Simulation summary

P2Cl4 (#2) / rev-vdW-DF2 / volume 27.2 Å³ per atom
Y2Rh3Ge5 (#72) / r2SCAN / volume 17.7 Å³ per atom
LiClO4 (#62) / r2SCAN / volume 11.8 Å³ per atom [experiment: volume = 12.05 Å³/atom (diffraction)]
Li3Sc5S8 (#166) / r2SCAN / volume 17.6 Å³ per atom
CuV2O6 (P-1) / HSEsol / volume 12.5 Å³ per atom
SrO2 (#139) / r²SCAN+rVV10 / volume 13.7 Å³ per atom [experiment: volume = 13.76 Å³/atom (diffraction)]
Li2Mo3S4 (#1) / r²SCAN+rVV10 / volume 16.2 Å³ per atom
cubic Laves phase LaOs2 / revTPSS / volume 18.8 Å³ per atom [experiment: volume = 19.29 Å³/atom (diffraction)]
Fe3P (I-4) / r2SCAN / volume 11.4 Å³ per atom
stannite-type Cu2HgSnTe4 / r²SCAN+rVV10 / volume 29.8 Å³ per atom
V8Mn2Fe (#12) / r2SCAN / volume 12.7 Å³ per atom
Fe11O12 (#2) / r²SCAN+U / volume 10.3 Å³ per atom